Computed values

Compound & Symmetry & Case & Method & Result & measured \\
\hline
rubidium polyphosphate (RbPO3) & Pbcm & - & r²SCAN & atomic volume 16 Å^3/atom & RbPO3 (P21/c): volume 16.50 Å³/atom (diffraction) \\
CeAl2C2 & P-3m1 & - & r²SCAN & formation enthalpy -0.4 eV per atom & - \\
Ti5Se3S7 & Cm & - & HSE & theoretical bandgap 0.3 eV & - \\
Be2BH4F3 & P2_1 & orbitals: B Be F H & r2SCAN+rVV10 & proportion of fluorine s states at the bottom of the conduction band of a free-standing single layer 13 %; F p contribution to the monolayer conduction band minimum 1 %; proportion of hydrogen s states at the bottom of the conduction band of a free-standing single layer 9 % & - \\